DFT results

## ZrSn2S4Se2 (P3m1)
HSE06+D3(BJ) results
remark: without LO-TO splitting
ω_max(Γ): 365 cm^-1

## HgCu4 (I4/m)
HISS results
remark: without LO-TO splitting
ω_max(Γ): 185 cm^-1

## Hf2Ti2O (P-3m1)
HSE06 hybrid DFT results
remark: without LO-TO splitting
ω_max(Γ): 459 cm^-1

## GeBi2Te4 (R-3m), on the lattice of SnBi2Te4
r2SCAN+rVV10 results
remark: without LO-TO splitting
ω_max(Γ): 146 cm^-1
expt.: unstrained GeBi2Te4 (R-3m): highest zone-centre phonon 152 cm⁻¹ (single crystal, 300 K, Raman scattering)

## 211 MAX phase Zr2AlC
DFT (PBEsol) results
remark: without LO-TO splitting
ω_max(Γ): 583 cm^-1

## ordered In0.5Ga0.5P0.75As0.25 (P3m1)
DFT (PBEsol) results
remark: without LO-TO splitting
ω_max(Γ): 366 cm^-1

## ordered SnS0.8Se0.2 (R-3m)
PET-OMAD-S (machine-learned potential) results
remark: without LO-TO splitting
ω_max(Γ): 212 cm^-1

## SrZn2O3 (Cmmm)
r2SCAN meta-GGA results
remark: without LO-TO splitting
ω_max(Γ): 595 cm^-1

## MoAs2 (C2/m)
PET-MAD-S 1.6 (machine-learned potential) results
remark: without LO-TO splitting
ω_max(Γ): 274 cm^-1

## SeOF2 (P21/m), at 3 GPa
HSE06+D3 results
remark: without LO-TO splitting
ω_max(Γ): 1050 cm^-1

## TlSeS (P21/c)
PET-OMat-S (machine-learned potential) results
remark: without LO-TO splitting
ω_max(Γ): 292 cm^-1

## PtB2O4 (C2/c)
SevenNet-l3i5 (machine-learned potential) results
remark: without LO-TO splitting
ω_max(Γ): 1086 cm^-1